Simulation summary

Formula  Symmetry  System  Functional  Remark  Static dielectric constant ε0  experiment
hexagonal Cl2IRb  P6_3/mmc  -  r2SCAN+D3(BJ)  -  5.0  -
rhombohedral ordered Ba0.5Sr0.5Te  R-3m  uniaxial strain ε = -1.5% along [11-20]  DFT-r2SCAN  -  10.9  -
chalcopyrite InGaP2  I-42d  -  DFT-PBEsol  doubtful  13.6  -
trigonal CdSSeZn  P3m1  -  DFT-PBEsol  doubtful  9.9  -
monoclinic InO7Ti2Tl  C2  -  r2SCAN+D3(BJ)-ATM  -  15.5  -
ferroelectric LiNbO3  -  applied [0001]–[1-100] shear of +3.6%  DFT-PBEsol  -  37.4  unstrained LiNbO3 (R3c): static permittivity 28 (single crystal, along polar axis)
rhombohedral C2GaO6Rb  R-3  -  DFT-r2SCAN  -  6.7  -
monoclinic CaI4Tl2  C2/m  P = 1 GPa  DFT-PBEsol  -  12.6  -
monoclinic CaCd2Cs2S4  C2/m  -  DFT-r2SCAN  -  10.7  -
monoclinic AsLi2PZn2  Cm  uniaxial strain ε = +2.4% along [100]  DFT-PBEsol  doubtful  22.5  -
CsClF6  R-3  -1.6% biaxial strain in the (0001) plane  DFT-r2SCAN  -  8.4  -
tetragonal GeMg4Se5  I4/m  -  DFT-PBEsol  -  50.1  -
cubic BeO2  Pa-3  -  r2SCAN+D3(BJ)-ATM  -  14.8  -
trigonal O9SnSr3Ti2  P-3m1  uniaxial strain ε = -1.2% along [11-20]  DFT-r2SCAN  -  83.8  -
orthorhombic Li2Se3Ti  Imm2  -  DFT-r2SCAN  -  8.1  -
Na2SiSeO6  R3  +1.5% biaxial strain in the (11-20) plane  DFT-PBEsol  -  8.4  -
monoclinic AsCa2O7V  Cm  +1% strain along the [100] axis, no transverse cell relaxation  DFT-r2SCAN  -  8.3  -
monoclinic F4Rb2S2Te  C2/m  -  r2SCAN+D4  -  6.0  -
rhombohedral BiF6Ga  R-3  -  r2SCAN+D3(BJ)-ATM  -  10.1  -
orthorhombic SSiTe  I2_12_12_1  -  DFT-PBEsol  doubtful  10.1  -
delafossite AlCuO2  R-3m  -  DFT-PBEsol  -  9.5  static permittivity 9.3 (single crystal, in the basal plane, infrared reflectance and fringe fit)
InGaSb2O8  P-1  -  DFT-r2SCAN  -  12.4  -
wolframite InTaO4  P2/c  +0.5% uniaxial strain along [010]  DFT-r2SCAN  -  17.0  -
monoclinic AlO3Sc  P2_1/m  -  r2SCAN+D3(BJ)-ATM  -  9.6  -
monoclinic AuCl3Pb  Pm  -  DFT-PBEsol  -  10.8  -
Ra2AsI  R-3m  -3% uniaxial strain along [11-20]  DFT-r2SCAN  -  11.8  -
cubic Cl3MgRb  -  (110) in-plane biaxial strain of +0.5%  DFT-r2SCAN  -  8.7  -
monoclinic AlCa2Ga3Te8  Pm  -  DFT-r2SCAN  doubtful  14.7  -
orthorhombic GaMg2N4P  Pmn2_1  -  DFT-r2SCAN  -  8.7  -
pyrite-type N2Si  -  (001) in-plane biaxial strain of +2.4%  DFT (LDA)  -  11.7  -
orthorhombic HgP2  Pna2_1  +1.5% strain along the [001] axis, no transverse cell relaxation  DFT-PBEsol  doubtful  16.3  -
triclinic ZnC4H4SeS3  P1  P = 2 GPa  DFT-PBEsol  -  5.4  -